We ran WC on GaBNP [P3m1, trigonal] (remark: without LO-TO splitting) and found that its highest-frequency Γ mode without LO–TO splitting is 906 cm⁻¹.
We ran PBEsol on CuPt-ordered InGaP2 [R3m] (remark: without LO-TO splitting) and found that its highest-frequency Γ mode without LO–TO splitting is 352 cm⁻¹. Measurements on InGaP2 (alloy, F-43m) find a highest zone-centre phonon of 372 cm⁻¹ (infrared transmission).
We ran LDA on BN (boron nitride) [Fmm2, orthorhombic] (+2.4% strain along the [100] axis, no transverse cell relaxation) (remark: without LO-TO splitting) and found that its highest-frequency Γ mode without LO–TO splitting is 1344 cm⁻¹. When unstrained BN (hexagonal, AA' stacking, P63/mmc) is measured, the highest zone-centre phonon is 1366 cm⁻¹ (Raman spectroscopy).
We ran PBEsol on ZrTiO4 [I-4m2] (-3% biaxial strain in the (001) plane) (remark: without LO-TO splitting) and found that its highest-frequency Γ mode without LO–TO splitting is 715 cm⁻¹. In experiments on unstrained ZrTiO4 (alloy, Pbcn), the highest zone-centre phonon is 799 cm⁻¹ (Raman spectroscopy).
When InGaPSb [P3m1] (on the lattice of InGaAsSb) is calculated with PBEsol (remark: without LO-TO splitting), the highest-frequency Γ mode without LO–TO splitting is 286 cm⁻¹.
When Bi2O2Te [I4/mmm] (on the lattice of Bi2O2Se) is calculated with CHGNet 0.3.0 (machine-learned potential) (remark: without LO-TO splitting), the highest-frequency Γ mode without LO–TO splitting is 349 cm⁻¹.
We ran PET-OMat-S (machine-learned potential) on La$_6$AlSb [P4/mmm, tetragonal] (remark: without LO-TO splitting) and found that its highest-frequency Γ mode without LO–TO splitting is 166 cm⁻¹.
When ordered Ge$_{0.9}$Si$_{0.1}$ [I-4m2, tetragonal] (strained +3.6% in shear between [001] and [100]) is calculated with GFN1-xTB (tight binding) (remark: without LO-TO splitting), the highest-frequency Γ mode without LO–TO splitting is 319 cm⁻¹.
We ran LDA on MoSSe [P-6m2, hexagonal] (-2.4% strain along the [1-100] axis, no transverse cell relaxation) (remark: without LO-TO splitting) and found that its highest-frequency Γ mode without LO–TO splitting is 470 cm⁻¹. Measurements on MoSSe (P3m1) find a highest zone-centre phonon of 442 cm⁻¹ (film, 1 layer, 10 K, Raman).
We ran r2SCAN on a sheet of NbSe2 (+2.4% biaxial strain in its plane) (remark: without LO-TO splitting) and found that its highest-frequency Γ mode without LO–TO splitting is 275 cm⁻¹.
When Li$_6$Se$_2$ClI [P4/mmm, tetragonal] is calculated with PBE+D3(BJ) (remark: without LO-TO splitting), the highest-frequency Γ mode without LO–TO splitting is 587 cm⁻¹.
We ran PET-MAD-S 1.6 (machine-learned potential) on Na$_2$RbS$_3$ [Amm2, orthorhombic] (remark: without LO-TO splitting) and found that its highest-frequency Γ mode without LO–TO splitting is 495 cm⁻¹.